Within DFT-PBEsol, Ti2CaSrO6 (space group R3, #146) is found to have a highest zone-centre vibration of the computed cell of 709.6 cm⁻¹ and an energy of mixing from CaTiO3 and SrTiO3 in the R-3 structure of -0.178 meV/atom.
Within DFT (LDA), Pb2MgS2Se (space group Immm, #71) (remark: doubtful: the gap is so narrow that the bands may be inverted) is found to have a hole mass (harmonic mean over directions) of 0.216 m_e.
PoSe2 (space group C2/m, #12) was studied in rVV10, where its highest zone-centre vibration of the computed cell equals 182.9 cm⁻¹.
FeCrTa2 (space group Fm-3m, #225) ((001) in-plane biaxial strain of +3%) was studied in PET-OMat-S (machine-learned potential) (remark: without LO-TO splitting), where its top optical phonon equals 280 cm⁻¹.
Within rVV10, PtVS3Te (space group P3m1, #156) is found to have a lowest optical phonon at the zone centre (negative if imaginary) of 24.37 cm⁻¹.
K6F4BrCl (space group C2/m, #12) was studied in r²SCAN+D3(BJ), where its highest zone-centre vibration of the computed cell equals 252.9 cm⁻¹.
Rh2Cu3 (space group I4/mmm) was studied in PET-OMat-S (machine-learned potential), where its energy of formation equals 0.10 eV per atom.
Within DFT (r2SCAN), ScTiRuFe (space group F-43m) (on the lattice of ScZrRuFe) (remark: doubtful; without LO-TO splitting) is found to have a top optical phonon of 243 cm⁻¹.
Within r²SCAN+D3(BJ), LuClI2 (space group P21/m) (remark: doubtful) is found to have a mean electron mass of 0.85 electron masses.
Within DFT-PBEsol, Ga2PAs (space group P21/m, #11) is found to have a volume of 21.5 Å³ per atom.
Within DFT (r2SCAN), Al3InAs4 (space group I-42m, #121) is found to have an energy of formation of -0.57 eV per atom.
TiNbSiC (space group P-3m1) was studied in DFT-PBEsol, where its volume equals 13.1 Å³ per atom.
In the lab, unstrained HgSe (F-43m) shows a band gap of 0.0 eV (zero-gap material). Within hybrid DFT (HSE06), mercury selenide (space group P3221, #154) (-1.5% axial strain in the [1-100] direction) is found to have a calculated band gap of 2.05 eV.
Bi3GaIn2Cd3S3 (space group Cm, #8) (in the Cd3In2GaSb3S3 lattice) was studied in DFT (r2SCAN), where its calculated band gap equals 0.00 eV.
Measurements on unstrained BaAg2Sn2 (I4/mmm) find a volume of 26.26 Å³/atom (diffraction). BaAg2Sn2 (space group I4/mmm) (+1.5% biaxial strain in the (100) plane) was studied in DFT-PBEsol, where its volume equals 26.5 Å³ per atom.
MgZrIrIn (space group F-43m) (+1.5% uniaxial strain along [110]) was studied in MS2, where its volume equals 17.8 Å³ per atom.
Ca2MgY (space group P4mm) was studied in DFT (r2SCAN), where its volume equals 34.9 Å³ per atom.
When unstrained LaTaO4 (P21/c) is measured, the highest zone-centre phonon is 832 cm⁻¹ (polycrystal, 97.5% dense, infrared reflectivity fit). Within DFT (r2SCAN), lanthanum tantalate (space group Cmc21, #36) (-1% axial strain in the [010] direction) (remark: without LO-TO splitting) is found to have a top optical phonon of 828 cm⁻¹.
Ti2RhPtZn2 (space group P-6m2) was studied in OFR2, where its volume equals 14.4 Å³ per atom.
GeSiO4 (space group P2221, #17) (in the SnSiO4 lattice) was studied in hybrid DFT (HSE06), where its mean distance to the nearest neighbour equals 1.666 Å and its mean distance from the Ge site to its 4 nearest neighbours equals 1.745 Å.
Si5Sn (space group I-4m2) was studied in PET-MAD-S 1.6 (machine-learned potential), where its bulk modulus equals 77 GPa.
PtRh2Pd (space group I-4m2, #119) was studied in SevenNet-l3i5 (machine-learned potential), where its elastic constant C44 equals 99.48 GPa, its Poisson's ratio (Hill average) equals 0.361, its longitudinal speed of sound in a polycrystal equals 4.817 km/s, its transverse speed of sound in a polycrystal equals 2.244 km/s and its elastic Debye temperature equals 305.4 K.
CuKS (space group P63/mmc, #194) was studied in MACE-MPA-0 (machine-learned potential), where its lowest optical phonon at the zone centre (negative if imaginary) equals 55.91 cm⁻¹.
Within hybrid DFT (HSE06), ScZrLa2Ge2 (space group Immm, #71) (at a pressure of 2 GPa) is found to have a lowest optical phonon at the zone centre (negative if imaginary) of 76.80 cm⁻¹.
Within HSE06+D3(BJ), MgS2O6 (space group R3, #146) is found to have a bulk modulus of 19 GPa.
magnesium tantalate (space group P42/mnm, #136) (under uniaxial strain of +1.6% in the [110] direction, other dimensions fixed) was studied in DFT-PBEsol, where its energy relative to the unstrained cell equals 3.440 meV/atom and its uniaxial stress, positive in tension equals 5.929 GPa.
Ta2TiSi2 (space group P4/mbm, #127) was studied in DFT-PBEsol, where its density of states within about 0.2 eV of the Fermi level equals 0.289 states/eV per atom, its shear modulus (Hill average) equals 136.2 GPa, its Young's modulus (Hill average) equals 334.5 GPa, its elastic constant C11 equals 381.2 GPa, its elastic constant C12 equals 103.0 GPa and its elastic constant C13 equals 135.3 GPa.
WLuN3 (space group R3c, #161) was studied in DFT (r2SCAN) (remark: without LO-TO splitting), where its top optical phonon equals 970 cm⁻¹.
Within evGW0@r²SCAN, AgNaF2 (space group C2/m, #12) is found to have a calculated band gap of 4.75 eV.
W2V5Zr (space group I4/mmm, #139) was studied in hybrid DFT (HSE06), where its density of states within about 0.2 eV of the Fermi level equals 1.214 states/eV per atom.
When unstrained MgTiO3 (geikielite, R-3) is measured, the band gap is 3.7 eV. lithium niobate-type magnesium titanate ((10-10) in-plane biaxial strain of -1%) was studied in r²SCAN+D3(BJ), where its calculated smallest direct gap equals 4.052 eV.
Al3CoTa2 (space group R-3m, #166) (at a pressure of 2.5 GPa) was studied in DFT (r2SCAN), where its resistivity at 300 K equals 37.8 μΩ cm.